Sr2Rh3IrGe4 (space group P-4m2)
functional: DFT-r2SCAN
plasma energy: 4.01 eV
Fermi-surface rms average of v_F: 6.86 ×10⁵ m/s
resistivity–mean free path product (ρλ): 21.9 ×10⁻¹⁶ Ω m²
ħω_p,min: 3.46 eV
Drude plasma energy (maximum over directions): 4.92 eV
product of resistivity and electron mean free path along the most favourable axis: 17.4 ×10⁻¹⁶ Ω m²

Ba6Rh5O16 (space group Cmce)
functional: DFT-r2SCAN
N(E_F): 0.25 per eV per atom

NiCo2Te6 (space group P-31m)
functional: r2SCAN+rVV10
Te 5p orbital occupancy per atom: 4.2
centre of gravity of the occupied Te 5p states with respect to the Fermi energy: -3.45 eV

C6H16ClN (space group P31c)
functional: r2SCAN+rVV10
cell volume per atom: 8.3 Å³ per atom
experiment: volume = 8.60 Å³/atom (120 K, diffraction)

tetragonal double perovskite barium holmium tantalate
functional: DFT-r2SCAN
Ba 5p orbital occupancy per atom: 5.9
VBM-referenced center of mass of the occupied Ba 5p partial DOS: -10.62 eV
Ho 5d orbital occupancy per atom: 1.4
VBM-referenced center of mass of the occupied Ho 5d partial DOS: -2.38 eV
Ta 5d orbital occupancy per atom: 2.4
VBM-referenced center of mass of the occupied Ta 5d partial DOS: -3.12 eV

PdZr3S6 (space group R-3)
functional: DFT-HSE06
calculated E_g: 0.00 eV

AgNiO(AsO4) (space group P-1)
functional: r2SCAN+U
principal component of the electric field gradient at the arsenic site: 4.02 ×10²¹ V/m²
asymmetry parameter η of the As EFG tensor: 0.70
As quadrupolar coupling magnitude: 30.3 MHz
highest zero-field quadrupole resonance frequency of the As nuclei: 16.3 MHz

Ca2Ir3AgSn4 (space group P-4m2), Sn-119 Moessbauer spectrometry
functional: DFT-r2SCAN
average isomer shift relative to CaSnO3 or SnO2: 1.61 mm/s